First-principles data

Within r2SCAN+rVV10, NiOsSb$_{4}$(001) surface (C2/m) (spin polarisation off) is found to have a surface energy σ of 1.33 J/m².
Within r2SCAN, quasi-harmonic to first order, Ca$_{2}$LaSi$_{4}$ (Immm) is found to have a direction-averaged linear expansion coefficient α$_{L}$(300 K) computed with the r2SCAN functional of 13.1 ppm/°C, an average linear thermal expansion coefficient from 300 to 1000 K calculated with r2SCAN of 14.1 ppm/°C, a r2SCAN Grüneisen parameter γ at room temperature of 1.56 and a (∂P/∂T)_V at room temperature (r2SCAN) of 2.61 MPa/K.
Within r2SCAN meta-GGA, interstitial Be in Ta3W5 (Im-3m) is found to have a binding energy (BE) of one additional Be atom of -3.57 eV, a relaxation volume Ω$_{rel}$ of an interstitial beryllium atom of 11.4 Å^3 and a change in total magnetic moment of the cell on adding one Be atom of 0.00 μB.
W17O47 (P2/m) was studied in r2SCAN+U, where its V/N equals 13.6 A^3/atom. As measured, it has a volume of 13.41 Å³/atom (diffraction).
Within r2SCAN meta-GGA, La$_{4}$PtCu$_{3}$ (Pm) is found to have a compression modulus of 59 GPa.
Within r2SCAN+rVV10, Mg$_{2}$CdS$_{3}$ (Fdd2) (remark: no self-trapped carrier was found) is found to have a STH binding energy of 0.00 eV.
Within r2SCAN+rVV10, Ag$_{2}$Ga$_{2}$TeS$_{3}$ (C2) is found to have a ρ of 5.19 g/cc, an energy relative to competing phases of 24 meV per atom and a cohesive energy per atom of 3.54 eV/atom.
CuNbO$_{3}$ (C2/m) was studied in HSE06 hybrid DFT, where its computed smallest direct gap equals 2.25 eV and its computed band gap including spin-orbit coupling equals 2.20 eV. When it is measured, the smallest direct gap is 2.09 eV (powder, diffuse reflectance) and the band gap is 2.0 eV (monoclinic).
Within HSE06 hybrid DFT, LiH$_{9}$C$_{5}$O$_{2}$ (P2$_{1}$/c) is found to have a computed smallest direct gap of 7.08 eV.
Co$_{4}$Pt(121) surface (I4/m) was studied in r2SCAN meta-GGA, where its H$_{2}$S adsorption energy ΔE$_{ads}$ in the molecular state from r2SCAN equals -0.65 eV.
The (10-17) surface of Pd6Al (R-3m) was studied in r2SCAN meta-GGA, where its surface energy σ equals 1.47 J/m².
KZnAs (P63/mmc) was studied in r2SCAN meta-GGA, where its V/N equals 26.2 A^3/atom. Measurements on KZnAs (P63/mmc) find a volume of 26.43 Å³/atom (diffraction).